[DFT (PBEsol)] Ag4AuCa (space group R3m, No. 160): formation energy from the elements = -0.24 eV per atom
[r2SCAN meta-GGA] LuMg2Sr (space group P4/mmm, No. 123): V/N = 30.7 Å3/atom
[HSE06 hybrid DFT] InMgScY (space group F-43m, No. 216): calculated band-gap energy = 0.00 eV
[DFT (PBEsol)] CuSiAsSe (space group R3m): single-crystal elastic constant C33 = 149.4 GPa, single-crystal elastic constant C44 = 33.76 GPa, ν (Hill average) = 0.321, polycrystalline P-wave velocity = 4.928 km s⁻¹, transverse sound velocity vt of the polycrystalline aggregate = 2.528 km s⁻¹, Debye temperature derived from elastic moduli = 308.6 K
[DFT (PBEsol)] Ac2Lu2STe5 (space group Cm, No. 8), (010) biaxial strain, ε = -1.6% (remark: without LO-TO splitting): highest-frequency Γ mode without LO–TO splitting = 215 cm⁻¹
[HSE06 hybrid DFT] Br3ClRb4 (space group Pm-3m, No. 221): calculated band-gap energy = 5.55 eV
[MACE-MPA-0 (machine-learned potential)] Al3Ru2 (space group P-3m1, No. 164): softest optical mode frequency at q = 0 (negative if unstable) = 111.9 cm⁻¹
[LAK] AlMg2Pd2 (space group Immm, No. 71), uniaxial strain ε = +1.5% along [001]: DOS near EF (about ±0.2 eV) = 0.362 states/eV per atom
[r2SCAN meta-GGA] Al3Zn (space group P-6m2, No. 187): cell length a = 2.803 Å, c lattice constant = 9.219 Å, crystal density = 3.873 g/cm³, mean nearest-neighbor separation = 2.784 Å
[HSE06@PBE] vacancy-ordered double perovskite Br6Cs2Pt: calculated band-gap energy = 2.37 eV [experiment: optical gap 1.88 eV (powder)]
[PBEsol+DMFT] P3SbSi4Ta2V2 (space group I4mm, No. 107): calculated band-gap energy = 0.00 eV
[DFT (PBEsol)] Al3GaW4Zr4 (space group Amm2, No. 38) (remark: without LO-TO splitting): highest-frequency Γ mode without LO–TO splitting = 368 cm⁻¹
[r2SCAN+rVV10] AsCaCu2Si (space group I4mm, No. 107): V/N = 16.6 Å3/atom
[PET-OMAD-S (machine-learned potential)] Al3Pd4 (space group Immm, No. 71): compression modulus = 152 GPa
[DFT (PBEsol)] TiV2Au (space group F-43m), on the lattice of TiV2Ir: electron-phonon coupling constant λ = 0.475, electronic mean free path ℓ at room temperature = 2.504 nm
[SevenNet-0 (machine-learned potential)] Mg2Sc2Cu (space group I4/mmm), -0.5% uniaxial strain along [100]: softest optical mode frequency at q = 0 (negative if unstable) = 94.60 cm⁻¹
[DFT-LDA] In4NAs3 (space group P3m1): V/N = 24.1 Å3/atom
[PET-MAD-S 1.6+D3(BJ) (machine-learned potential)] AlInSb2 (space group P-4m2, No. 115): V/N = 31.6 Å3/atom
[HSE06 hybrid DFT] Cl2La2SSe (space group Pmn2_1, No. 31): V/N = 24.5 Å3/atom
[BEEF-vdW] GaMg2Si (space group C2, No. 5): DOS near EF (about ±0.4 eV) = 0.223 states/eV per atom
[HISS] Sc2TaPt3 (space group Immm): calculated band-gap energy = 0.00 eV
[DFT (PBEsol)] AgInSnTe4 (space group I-4, No. 82): hole effective mass mh* harmonically averaged over directions = 0.113 m0, shear modulus (VRH average) = 14.95 GPa, E_VRH = 38.15 GPa, single-crystal elastic constant C11 = 40.40 GPa, single-crystal elastic constant C12 = 22.36 GPa
[BEEF-vdW] PdZn5 (space group P-62m, No. 189): V/N = 15.0 Å3/atom
[GFN1-xTB (tight binding)] AlInP2 (space group R3m, No. 160), (11-20) biaxial strain, ε = +3%: strain energy = 16.22 meV atom⁻¹, direction-averaged in-plane stress σip (positive for tension) = 3.574 GPa